- MoCr7 (space group I4/mmm), +2% biaxial strain in the (001) plane: r2SCAN meta-GGA a-axis lattice constant 4.149 angstrom, c lattice constant 11.39 angstrom, ρ 7.785 g cm⁻³, average nearest-neighbour interatomic distance 2.501 angstrom, shortest Mo nearest-neighbour distance 2.535 angstrom, first-shell Mo bond distance (max.) 2.535 angstrom
- Ni3Sr2 (space group P-3m1): r2SCAN meta-GGA a-axis lattice constant 4.071 angstrom, c lattice constant 8.699 angstrom, ρ 4.673 g cm⁻³, average nearest-neighbour interatomic distance 2.523 angstrom
- PtCs2F4Cl2 (space group I4/mmm): r2SCAN meta-GGA a-axis lattice constant 7.055 angstrom, c lattice constant 8.310 angstrom, ρ 4.880 g cm⁻³, average nearest-neighbour interatomic distance 2.334 angstrom, shortest Cl nearest-neighbour distance 2.317 angstrom, first-shell Cl bond distance (max.) 2.317 angstrom
- ZnO (zinc(II) oxide) (space group P63mc): r2SCAN meta-GGA a-axis lattice constant 3.222 angstrom, c lattice constant 26.25 angstrom, ρ 5.727 g cm⁻³, average nearest-neighbour interatomic distance 1.971 angstrom [experiment: ZnO (zincite, P63mc): density 5.606 g/cm³]
- Hf2ScN (space group P63/mmc): r2SCAN meta-GGA a-axis lattice constant 3.228 angstrom, c lattice constant 15.66 angstrom, ρ 9.772 g cm⁻³, average nearest-neighbour interatomic distance 2.502 angstrom, shortest Sc nearest-neighbour distance 3.228 angstrom, first-shell Sc bond distance (max.) 3.229 angstrom
- ordered In0.5Al0.5Sb (space group P3m1): r2SCAN meta-GGA a-axis lattice constant 4.486 angstrom, c lattice constant 7.403 angstrom, ρ 4.958 g cm⁻³, average nearest-neighbour interatomic distance 2.719 angstrom, shortest Sb nearest-neighbour distance 2.681 angstrom, first-shell Sb bond distance (max.) 2.839 angstrom
- Zn3PbSSe3 (space group Pmm2): r2SCAN meta-GGA a-axis lattice constant 4.036 angstrom, b-axis lattice constant 8.882 angstrom, c lattice constant 5.626 angstrom, ρ 5.535 g cm⁻³, average nearest-neighbour interatomic distance 2.491 angstrom
- VGe (space group P213): r2SCAN meta-GGA a-axis lattice constant 4.842 angstrom, ρ 7.229 g cm⁻³, average nearest-neighbour interatomic distance 2.447 angstrom, avg. distance from Ge to its 13 NNs 2.780 angstrom
- Ga2Al2N3P (space group Cm): r2SCAN meta-GGA a-axis lattice constant 12.22 angstrom, b-axis lattice constant 3.328 angstrom, c lattice constant 5.744 angstrom, ρ 4.237 g cm⁻³, average nearest-neighbour interatomic distance 1.972 angstrom, lattice parameter β (conventional cell) 116.7 °
- AlBNP (space group P3m1), +1.5% biaxial strain in the (0001) plane: r2SCAN meta-GGA a-axis lattice constant 3.205 angstrom, c lattice constant 5.282 angstrom, ρ 2.925 g cm⁻³, average nearest-neighbour interatomic distance 1.783 angstrom, shortest P nearest-neighbour distance 1.996 angstrom, first-shell P bond distance (max.) 1.996 angstrom
- ilmenite-type LiNbO3 (space group R-3): r2SCAN meta-GGA a-axis lattice constant 5.209 angstrom, c lattice constant 14.22 angstrom, ρ 4.409 g cm⁻³, average nearest-neighbour interatomic distance 1.936 angstrom [experiment: a = 5.212, c = 14.356 Å (diffraction); LiNbO3 (trigonal 3m, R3c): density 4.64 g/cm³ (single crystal)]
- AlYF6 (space group Fm-3m): r2SCAN meta-GGA a-axis lattice constant 7.950 angstrom, ρ 3.039 g cm⁻³, average nearest-neighbour interatomic distance 1.850 angstrom, shortest Al nearest-neighbour distance 1.805 angstrom, first-shell Al bond distance (max.) 1.805 angstrom
- TaZrTiSe6 (space group P3m1): r²SCAN+rVV10 a-axis lattice constant 3.609 angstrom, c lattice constant 18.48 angstrom, ρ 6.321 g cm⁻³, average nearest-neighbour interatomic distance 2.612 angstrom, shortest Se nearest-neighbour distance 2.562 angstrom, first-shell Se bond distance (max.) 2.660 angstrom
- SnSeS4 (space group P2/m), at 8 gigapascals: r²SCAN+rVV10 a-axis lattice constant 5.341 angstrom, b-axis lattice constant 3.546 angstrom, c lattice constant 6.038 angstrom, ρ 4.733 g cm⁻³, average nearest-neighbour interatomic distance 2.493 angstrom, shortest Sn nearest-neighbour distance 2.522 angstrom
- CuAu-type IrNb, +0.8% biaxial strain parallel to (110): r2SCAN meta-GGA a-axis lattice constant 2.858 angstrom, c lattice constant 3.902 angstrom, ρ 14.86 g cm⁻³, average nearest-neighbour interatomic distance 2.795 angstrom, shortest Nb nearest-neighbour distance 2.795 angstrom, first-shell Nb bond distance (max.) 2.858 angstrom [experiment: unstrained IrNb (L1_0, P4/mmm): density 15.2 g/cm³; unstrained IrNb (P4/mmm): a = 2.848, c = 3.863 Å (diffraction)]
- LaTe2 (lanthanum ditelluride) (space group C2/m), +0.75% strain applied along the [100] axis: r2SCAN meta-GGA a-axis lattice constant 9.216 angstrom, b-axis lattice constant 5.794 angstrom, c lattice constant 8.548 angstrom, ρ 5.828 g cm⁻³, average nearest-neighbour interatomic distance 3.118 angstrom, shortest Te nearest-neighbour distance 2.858 angstrom [experiment: unstrained LaTe2 (Fe2As structure, P4/nmm): density 6.82 g/cm³]
- ZnAg2GeS4 (space group I-42m): r2SCAN meta-GGA a-axis lattice constant 5.321 angstrom, c lattice constant 12.12 angstrom, ρ 4.666 g cm⁻³, average nearest-neighbour interatomic distance 2.330 angstrom [experiment: a = 5.75, c = 10.343 Å (tetragonal); ZnAg2GeS4 (tetragonal): density 4.6799 g/cm³ (calculated from X-ray cell)]
- Al2GaInN4 (space group R-3m), -2% strain applied along the [0001] axis: r2SCAN meta-GGA a-axis lattice constant 3.008 angstrom, c lattice constant 29.07 angstrom, ρ 6.442 g cm⁻³, average nearest-neighbour interatomic distance 2.086 angstrom, shortest N nearest-neighbour distance 2.048 angstrom, first-shell N bond distance (max.) 2.251 angstrom
- AlInHg2I4 (space group P1), +1.5% biaxial strain parallel to (001): DFT (PBEsol) a-axis lattice constant 6.826 angstrom, b-axis lattice constant 6.937 angstrom, c lattice constant 7.286 angstrom, ρ 5.812 g cm⁻³, average nearest-neighbour interatomic distance 2.749 angstrom, shortest Al nearest-neighbour distance 2.536 angstrom
- In4S2Te3Se (space group P1), -2% biaxial strain parallel to (010): HSE06 hybrid DFT a-axis lattice constant 7.117 angstrom, b-axis lattice constant 7.469 angstrom, c lattice constant 7.321 angstrom, ρ 5.049 g cm⁻³, average nearest-neighbour interatomic distance 2.549 angstrom, shortest Te nearest-neighbour distance 2.791 angstrom
- AlB2-type zirconium boride (space group P6/mmm): r2SCAN meta-GGA a-axis lattice constant 3.167 angstrom, c lattice constant 3.553 angstrom, ρ 6.073 g cm⁻³, average nearest-neighbour interatomic distance 2.069 angstrom, shortest B nearest-neighbour distance 1.828 angstrom, first-shell B bond distance (max.) 1.828 angstrom [experiment: a = 3.169, c = 3.532 Å (C32), density 6.1 g/cm³ (hexagonal, hP3)]
- BiScS3 (space group R3c), +0.8% strain applied along the [1-100] axis: HSE06 hybrid DFT a-axis lattice constant 6.863 angstrom, c lattice constant 17.77 angstrom, ρ 4.839 g cm⁻³, average nearest-neighbour interatomic distance 2.590 angstrom, shortest Sc nearest-neighbour distance 2.555 angstrom, first-shell Sc bond distance (max.) 2.633 angstrom
- ZnCd2Te3 (space group P3m1): HSE06 hybrid DFT a-axis lattice constant 4.537 angstrom, c lattice constant 11.17 angstrom, ρ 5.611 g cm⁻³, average nearest-neighbour interatomic distance 2.751 angstrom, shortest Zn nearest-neighbour distance 2.662 angstrom, first-shell Zn bond distance (max.) 2.737 angstrom
- In4PAs2Sb (space group R3m): r2SCAN meta-GGA a-axis lattice constant 4.361 angstrom, c lattice constant 42.85 angstrom, ρ 5.378 g cm⁻³, average nearest-neighbour interatomic distance 2.638 angstrom